Simulation summary

When Sr3TiO5 (I4/mcm) is calculated with rigid-ion Morse (force field) (remark: without LO-TO splitting), the top zone-centre optical mode is 833 cm⁻¹.
When SrAl<sub>2</sub>TiO<sub>6</sub> (No. 155) (under 5 GPa pressure) is calculated with PBEsol, the V/N is 9.7 A^3/atom.
When GaAl<sub>2</sub>As<sub>3</sub> (No. 44) (+3% (001) biaxial strain, out-of-plane dimension fixed) is calculated with GFN1-xTB (tight binding), the ΔE vs. the undeformed cell is 15.95 meV/atom and the avg. in-plane stress (+ = tension) is 3.467 GPa.
We ran PBEsol on orthorhombic BaF2 (Pnma) and found that its calculated minimum direct band gap is 7.009 eV. Experimentally, BaF2 (Fm-3m) has a smallest direct gap of 11.0 eV (far-UV reflectance).
When GeSi<sub>2</sub>C<sub>2</sub>Sn (No. 44) (under 3 GPa pressure) is calculated with LAK, the average DOS within approximately ±0.2 eV of the Fermi level is 0.248 states/eV per atom.
We ran PET-OMat-S (machine-learned potential) on Ca<sub>2</sub>Cu (No. 62) (uniaxial [100] strain of +3.6%) and found that its V/N is 30.6 A^3/atom.
We ran PBE on Sc<sub>2</sub>YAl<sub>2</sub>N<sub>5</sub> (No. 12) and found that its ⟨d<sub>NN</sub>⟩ (Y site, 6-fold coordination) is 2.337 Å.
We ran SevenNet-0 (machine-learned potential) on SnSrHf<sub>2</sub>O<sub>6</sub> (No. 123) (remark: without LO-TO splitting) and found that its top zone-centre optical mode is 765 cm⁻¹.
When GeHfO4 (Cmmm) is calculated with PBE, the V/N is 11.4 A^3/atom. In the lab, GeHfO4 (I41/a) shows a volume of 10.34 Å³/atom (diffraction).
We ran PBEsol on SnSeO4 (C2/c) and found that its formation enthalpy is -0.85 eV atom⁻¹.
We ran r2SCAN on B2 MgAg (No. 221) (uniaxial [110] strain of +3%) and found that its lowest optical phonon frequency at Γ (imaginary shown as negative) is 191.2 cm⁻¹.
When Hf<sub>4</sub>Si<sub>3</sub>Ge (No. 10) is calculated with PET-OMat-S (machine-learned potential), the Hill-averaged shear modulus G<sub>H</sub> is 40.00 GPa, the E<sub>Hill</sub> is 107.8 GPa, the Voigt-Reuss-Hill Poisson ratio ν<sub>VRH</sub> is 0.348, the longitudinal acoustic velocity (polycrystalline average) is 4.145 km s⁻¹, the speed of sound (shear waves, polycrystal) is 2.002 km s⁻¹ and the θ<sub>D</sub> from elastic constants is 255.1 K.
We ran SevenNet-0 (machine-learned potential) on L12 YPt<sub>3</sub> and found that its Hill-averaged shear modulus G<sub>H</sub> is 44.67 GPa, its E<sub>Hill</sub> is 123.2 GPa, its elastic tensor component C<sub>11</sub> is 218.5 GPa, its elastic tensor component C<sub>12</sub> is 146.0 GPa, its elastic tensor component C<sub>44</sub> is 51.38 GPa and its Voigt-Reuss-Hill Poisson ratio ν<sub>VRH</sub> is 0.379.
When bcc In (initial structure: BCC) is calculated with r2SCAN, the V/N is 26.3 A^3/atom. Measurements on In (I4/mmm) find a volume of 25.49 Å³/atom (diffraction).
When Au<sub>3</sub>In<sub>3</sub>N<sub>2</sub>As<sub>2</sub> (No. 99) is calculated with PBE, the V/N is 20.6 A^3/atom.
When WCo<sub>3</sub>PtNi<sub>3</sub> (No. 115) (uniaxial [110] strain of +1%) is calculated with r2SCAN, the V/N is 11.9 A^3/atom.
We ran PET-OMat-S (machine-learned potential) on Cd2SeTe (R3m) and found that its bulk modulus is 39 GPa.
When Ni (Fm-3m) (no spin) is calculated with PBEsol, the energy with respect to the ferromagnetically initialized state is 60.53 meV per Ni atom.
We ran PBE0@PBE on KLaSn<sub>2</sub>O<sub>6</sub> (No. 123) (under 7.5 GPa pressure) and found that its calculated E<sub>g</sub> is 4.43 eV.
When InGaSSe (P-6m2) (at 6 GPa) is calculated with PBE+D3(BJ) (remark: without LO-TO splitting), the top zone-centre optical mode is 360 cm⁻¹.
When PbHgI<sub>4</sub> (No. 166) is calculated with r2SCAN+rVV10 (remark: without LO-TO splitting), the top zone-centre optical mode is 131 cm⁻¹.
When K<sub>2</sub>SnGeCl<sub>6</sub> (No. 123) is calculated with PET-MAD-S 1.6 (machine-learned potential) (remark: without LO-TO splitting), the top zone-centre optical mode is 245 cm⁻¹.
We ran PET-OMAD-S (machine-learned potential) on V2C (P-3m1) and found that its V/N is 10.6 A^3/atom. Measurements on V2C (Pbcn) find a volume of 10.99 Å³/atom (diffraction).
We ran rev-vdW-DF2 on Sn2Si3C4Ge (R3m) (at 1.5 GPa) and found that its average DOS within approximately ±0.2 eV of the Fermi level is 0.187 states/eV per atom.
When B2 TiRu is calculated with PBE, the average DOS within approximately ±0.2 eV of the Fermi level is 0.262 states/eV per atom, the avg. Fermi velocity v<sub>F</sub> is 6.695 10⁵ m/s, the Hill-averaged shear modulus G<sub>H</sub> is 110.2 GPa, the E<sub>Hill</sub> is 282.9 GPa, the elastic tensor component C<sub>11</sub> is 423.1 GPa and the elastic tensor component C<sub>12</sub> is 114.9 GPa.
When Co<sub>6</sub>PtNi (No. 187) (uniaxial [0001] strain of -1.6%) is calculated with EAM (force field), the ΔE vs. the undeformed cell is 2.555 meV/atom and the uniaxial stress (+ tensile, − compressive) is -4.507 GPa.
When Mn<sub>2</sub>FeCo (No. 71) ((001) in-plane biaxial strain of +2.4%) is calculated with revPBE, the calculated E<sub>g</sub> is 0.00 eV.
We ran PBE on PbSi<sub>3</sub>C<sub>2</sub>Ge<sub>2</sub> (No. 35) (uniaxial [001] strain of -2%) and found that its V/N is 17.2 A^3/atom.
We ran PBE on Er<sub>2</sub>Ta<sub>3</sub>Mn<sub>5</sub>B<sub>5</sub> (No. 59) and found that its cell parameter a is 3.140 Å, its lattice parameter b is 18.29 Å and its lattice constant c is 6.304 Å.
When a nanosheet of BiSbS<sub>3</sub> (+3% in-plane biaxial strain) is calculated with PBEsol+D3(BJ) (remark: doubtful), the ionization potential (IP) is 6.11 eV.
We ran PBE on Rb2CaSnBr6 (P4/mmm) and found that its conduction-band effective mass is 0.20 m_e.
We ran LDA on ScInGa2O6 (R3) (-1.5% biaxial strain in the (0001) plane, other dimensions held) and found that its conduction-band effective mass is 0.32 m_e.